DFT results

* hexagonal GdCl3 (gadolinium chloride) (space group P6_3/m, hexagonal), (0001) face, film thickness 8.1 Å: GGA-PBE E_surf 0.26 J m⁻²
* pyrite-type zinc diselenide (1 1 0), film thickness 6.7 Å: HSE06@PBE conduction band minimum below the vacuum level 4.08 eV
* rock-salt lead telluride (0 0 1) (space group Fm-3m, cubic), film thickness 19.3 Å: r²SCAN conduction band minimum below the vacuum level 3.46 eV; vs experiment: PbTe (Fm-3m): electron affinity 4.6 eV
* orthorhombic HfPtSi2 (0 1 0) (space group Pmc2_1, orthorhombic), film thickness 20.4 Å: optB88-vdW (remark: doubtful: it includes the strain energy of another functional's geometry) E_surf 2.56 J m⁻²
* cubic Pt (platinum) (space group Fm-3m, cubic): MEAM (force field) volume per atom 15.0 Å3/atom; vs experiment: volume 15.08 Å³/atom (diffraction)
* hexagonal TaMoN2 (space group P-6, hexagonal), Nb_Ta defect (6-fold site), 16.7% Nb substitution: rSCAN electronic DOS in a window of about ±0.4 eV centered on the Fermi energy 0.498 states/eV per atom
* CsCl-type CoFe (1 1 0), film thickness 11.9 Å: PW91 (remark: doubtful: it includes the strain energy of another functional's geometry) E_surf 2.23 J m⁻²
* tetragonal tin monoxide: DFT-LDA electronic DOS in a window of about ±0.4 eV centered on the Fermi energy 0.053 states/eV per atom